| Compound | Symmetry | System | Theory | Result | expt. |
|---|---|---|---|---|---|
| hexagonal BN | - | -1.5% (0001) biaxial strain | rev-vdW-DF2 | volume per atom 8.6 A^3/atom | unstrained BN (P63/mmc): volume = 9.04 Å³/atom (diffraction) |
| rhombohedral Lu8O8H7F | R3m, rhombohedral | at p = 10 GPa | HSE06 hybrid DFT | volume change -6.624 % | - |
| orthorhombic GaAl4N5 | Imm2, orthorhombic | - | PET-OMAD-S (machine-learned potential) | E_f -1.30 eV atom⁻¹ | - |
| Ru2Rh4CoCu | C222 | - | MACE-MPA-0 (machine-learned potential) | compression modulus 254 GPa | - |
| rhombohedral Cu3TaS3Te | R3m, rhombohedral | +1% [1-100] uniaxial strain | rev-vdW-DF2 | calculated E_gap 1.61 eV | - |
| cubic Co | Fm-3m, cubic | -1% [001] uniaxial strain | PBEsol+SOC | net spin moment 1.62 Bohr magnetons per atom | unstrained Co (close-packed cubic, Fm-3m): saturation moment per atom = 1.7 μB |
| tetragonal Hf2Pb | I4/mcm, tetragonal | - | r2SCAN meta-GGA | mass density 13.64 g/cm3; average nearest-neighbor distance 2.880 Å; length of lattice vector a 6.919 Å; c-axis lattice parameter 5.740 Å; ⟨d⟩ from the Pb site to its 10 NNs 2.981 Å | - |
| hexagonal AuNi4In | P-6m2, hexagonal | - | MS-B86bl | near-Fermi-level density of states (DOS, window half-width ≈ 0.2 eV) 0.998 states/eV per atom | - |
| rhombohedral ZrTi6Sn4 | R-3m, rhombohedral | -1% (0001) biaxial strain | r2SCAN meta-GGA | ε_zz (z normal to the (0001) plane) 0.465 % | - |
| rhombohedral LaTlS2 | R-3m, rhombohedral | - | LDA (VWN) | calculated minimum direct energy gap 2.360 eV | - |
| Ti2InN | R-3m | - | r2SCAN+rVV10 | near-Fermi-level density of states (DOS, window half-width ≈ 0.2 eV) 0.555 states/eV per atom; average Fermi velocity 2.734 10⁵ m/s | - |
| tetragonal Li2O | P42/mnm, tetragonal | - | r2SCAN meta-GGA | E_f -1.97 eV atom⁻¹ | Li2O (cubic, Fm-3m): formation enthalpy = -597.9 kJ/mol, or -2.066 eV/atom (298.15 K) |